Simulation summary

r2SCAN run on GaInNSb [P3m1], at 1 GPa finished: density of states within about 0.4 eV of the Fermi energy = 0.249 states/eV per atom
revPBE run on NaVO2 [C2/m] finished: density of states within about 0.4 eV of the Fermi energy = 0.515 states/eV per atom, maximum local spin moment = 1.433 μB; vs experimental value: ordered moment = 0.98 μB (powder, for V)
PBE run on spinel tricobalt tetrasulfide finished: density of states within about 0.4 eV of the Fermi energy = 0.670 states/eV per atom
PBE run on Cd6S3Se2Te [P4/mmm], at 4 GPa (remark: doubtful) finished: density of states within about 0.4 eV of the Fermi energy = 0.144 states/eV per atom
PBE run on PbZn2 [P6_3/mmc, No. 194] (remark: doubtful) finished: density of states within about 0.4 eV of the Fermi energy = 0.309 states/eV per atom
PBE run on tetragonal ZnV2O4, +2.4% uniaxial strain along [110] finished: density of states within about 0.4 eV of the Fermi energy = 0.646 states/eV per atom, maximum local spin moment = 1.337 μB, energy relative to the unstrained structure = 2.560 meV atom⁻¹, σ_uniaxial (tensile > 0) = 3.433 GPa; vs experimental value: unstrained ZnV2O4 (I41/amd): ordered moment = 0.65 μB (for V, 1.8 K, neutron powder diffraction)
PBE run on VMo2N3 [P-6m2, No. 187] finished: density of states within about 0.4 eV of the Fermi energy = 0.490 states/eV per atom
AM05 run on V3O4 [Fd-3m, No. 227] finished: density of states within about 0.4 eV of the Fermi energy = 0.868 states/eV per atom, spin polarization near EF = 37.39 %, maximum local spin moment = 1.639 μB
PBE run on TaNb5N6 [P-6m2], at 20 GPa finished: density of states within about 0.4 eV of the Fermi energy = 0.194 states/eV per atom
PBEsol run on MgRuO3 [C2/c, No. 15] finished: density of states within about 0.4 eV of the Fermi energy = 0.465 states/eV per atom, spin polarization near EF = -46.71 %, maximum local spin moment = 1.220 μB
r2SCAN run on orthorhombic perovskite SRO, -1.2% biaxial strain in the (100) plane finished: density of states within about 0.4 eV of the Fermi energy = 0.822 states/eV per atom, energy relative to the unstrained structure = 2.819 meV atom⁻¹, mean in-plane stress (negative in compression) = -2.852 GPa
optB88-vdW run on Ta4BC [P4/mcc, No. 124] finished: density of states within about 0.4 eV of the Fermi energy = 0.436 states/eV per atom
r2SCAN run on ordered Co2Si0.75Ge0.25 [Pm, No. 6], spins ferromagnetic finished: density of states within about 0.4 eV of the Fermi energy = 0.634 states/eV per atom, spin polarization near EF = -35.01 %, maximum local spin moment = 1.105 μB
PBEsol run on GaB2P3 [P3m1, No. 156] finished: density of states within about 0.4 eV of the Fermi energy = 0.087 states/eV per atom
PBEsol run on simple cubic antimony (remark: doubtful) finished: density of states within about 0.4 eV of the Fermi energy = 0.554 states/eV per atom
RPBE run on Ti2RuNiSi2 [P2_1/m, No. 11] finished: density of states within about 0.4 eV of the Fermi energy = 0.710 states/eV per atom